DFT results

## HfCdNAs (R-3m)
r2SCAN results
volume: 18.1 Å³ per atom

## boron monoarsenide (BAs) (P63/mmc)
HSE06 results
computed bandgap energy: 0.00 eV
expt.: BAs (cubic (zinc blende), F-43m): band gap = 1.82 eV (single crystal, 300 K, UV-visible absorption)

## Ba2AuAs (R3m)
r2SCAN results
structural energy difference relative to the Fm-3m form: 65.09 meV atom⁻¹

## rock-salt indium monoarsenide (Fm-3m), -3% uniaxial strain along [110]
r2SCAN results
remark: doubtful
energy relative to the unstrained structure: 6.109 meV atom⁻¹

## AsPO2F2 (P1)
HSE06+D3(BJ) results
remark: doubtful: the cell and its end members may not have kept one structure
formation energy referenced to the Cc phases of AsOF and POF: -19.57 meV atom⁻¹

## Ga2AlP2As (P-3m1), at 3 GPa
PBEsol results
lattice parameter a: 3.566 Å
c: 9.020 Å
theoretical density: 5.070 g/cc
average nearest-neighbor distance: 2.523 Å
d_min(Ga–first shell): 2.496 Å
largest Ga–ligand distance in the first coordination shell: 2.645 Å

## 2H-NbSe2 (P63/mmc)
r2SCAN+rVV10 results
remark: without LO-TO splitting
highest Γ-point phonon frequency: 300 cm^-1

## Ba2AgO2F (R-3m)
optB86b-vdW results
remark: doubtful
orientationally averaged effective hole mass (harmonic average): 3.006 mₑ

## Cu2MgSiSe2Te2 (C2)
PBEsol results
CBM effective mass: 0.10 mₑ

## Li2AuSi (F-43m), on the lattice of Li2AuGe
r2SCAN results
electron-phonon coupling parameter: 0.592
mean free path l_e of conduction electrons at 300 K: 7.543 nm

## TaCr2SiC4 (P3m1), at 4.5 GPa
PBEsol results
volume: 11.1 Å³ per atom

## MgLaNO (P4/mmm)
PET-OMAD-S (machine-learned potential) results
bulk modulus K: 165 GPa

## ruthenium monoaluminide (RuAl) (P213)
LDA results
average DOS within approximately ±0.2 eV of the Fermi level: 0.741 states/eV per atom

## 4H-zinc monosulfide (P63mc), +1% uniaxial strain along [0001], other dimensions held
LDA results
computed E_g^dir: 2.121 eV
expt.: unstrained ZnS (4H, P63mc): band gap = 3.85 eV

## Ti3CuN (P63/mmc)
PBEsol results
average DOS within approximately ±0.2 eV of the Fermi level: 0.798 states/eV per atom
Hill-averaged shear modulus G_H: 77.71 GPa
isotropic Young's modulus in the Voigt–Reuss–Hill (VRH) scheme: 199.7 GPa
single-crystal elastic constant C11: 299.5 GPa
single-crystal elastic constant C12: 95.84 GPa
single-crystal elastic constant C13: 75.62 GPa

## Ge2C (Imm2)
PBEsol results
average DOS within approximately ±0.2 eV of the Fermi level: 0.090 states/eV per atom

## In2Al2P3As (R3m), -1% uniaxial strain along [0001]
r2SCAN results
lattice parameter a: 4.060 Å
c: 39.50 Å
theoretical density: 3.987 g/cc
average nearest-neighbor distance: 2.436 Å
d_min(In–first shell): 2.515 Å
largest In–ligand distance in the first coordination shell: 2.559 Å

## InGa3N3As (Cm), +1% biaxial strain in the (010) plane
r2SCAN results
lattice parameter a: 11.40 Å
unit-cell edge length b: 3.441 Å
c: 6.165 Å
theoretical density: 6.145 g/cc
average nearest-neighbor distance: 2.045 Å
d_min(As–first shell): 2.342 Å

## CsAlSi (P63/mmc)
PET-OMAD-S (machine-learned potential) results
ΔH_f: 0.02 eV/atom

## Ca4HgO5 (I4/m)
PBEsol results
remark: doubtful
orientationally averaged effective hole mass (harmonic average): 1.623 mₑ

## AgCuZnGeTe4 (I-4), -0.75% biaxial strain in the (001) plane
r2SCAN results
average DOS within approximately ±0.2 eV of the Fermi level: 0.065 states/eV per atom
energy relative to the unstrained structure: 0.592 meV atom⁻¹
mean in-plane stress σ_∥ (positive = tensile): -0.441 GPa

## In2Ga2AsP2Sb (P2), +2% biaxial strain in the (100) plane
r2SCAN results
volume: 26.2 Å³ per atom

## Mg2Hf2AsP3 (Pm)
PET-OMat-S (machine-learned potential) results
bulk modulus K: 86 GPa

## MnFe2Ru (I4/mmm)
MACE-MPA-0 (machine-learned potential) results
volume: 11.9 Å³ per atom